First-principles data

Sn2Ge3Si3 [R3m] was studied in HSE, where its volume equals 24.6 Å³/atom.

Within HSE06+D3(BJ), MoW3S4O4 [Pm] is found to have a volume of 13.9 Å³/atom.

Within GGA-PBEsol, CoAl3 [Cmcm] is found to have a volume of 13.5 Å³/atom.

Mo4CoNb3 [P4/mmm] was studied in MACE-MPA-0 (machine-learned potential), where its volume equals 16.0 Å³/atom.

Cu3Au-type MgPt3 was studied in rSCAN, where its volume equals 15.2 Å³/atom. In experiments on MgPt3 (P4/mmm), the volume is 14.00 Å³/atom (diffraction).

Within HSEsol, SnHf2 [Cmmm] ((100) biaxial strain, ε = +2%) is found to have a volume of 21.4 Å³/atom.

Within MS-PBEl, W4GeSi7 [P4mm] is found to have a volume of 13.6 Å³/atom.

Within r2SCAN+rVV10, hafnon (hafnium orthosilicate) (+1.5% strain applied along the [001] axis) is found to have a volume of 10.8 Å³/atom. In experiments on unstrained HfSiO4 (I41/amd), the volume is 10.73 Å³/atom (diffraction).

Within PET-OMAD-S (machine-learned potential), stannite SnCu2BeSe4 is found to have a volume of 21.0 Å³/atom.

HgAg2GeTe4 [I-42m] ((100) biaxial strain, ε = +1%) was studied in rev-vdW-DF2, where its volume equals 33.9 Å³/atom.

CdY3N [Pm-3m] was studied in PET-MAD-S 1.6 (machine-learned potential), where its volume equals 22.2 Å³/atom.

Within GGA-PBEsol, GaFe2Zr [Fm-3m] is found to have a volume of 13.3 Å³/atom.

Within LDA, silicon disulfide (SiS2) [P21/c] is found to have a volume of 21.3 Å³/atom. In experiments on SiS2 (I-42d), the volume is 21.34 Å³/atom (diffraction).

PtRhTa [P63/mmc] was studied in GGA-PBEsol, where its volume equals 15.5 Å³/atom.

Within r²SCAN, stannite SnCdAg2Se4 ((110) biaxial strain, ε = +4.5%) is found to have a volume of 29.3 Å³/atom.

Within GGA-PBEsol, Ag2HfWO6 [R-3] is found to have a volume of 12.1 Å³/atom.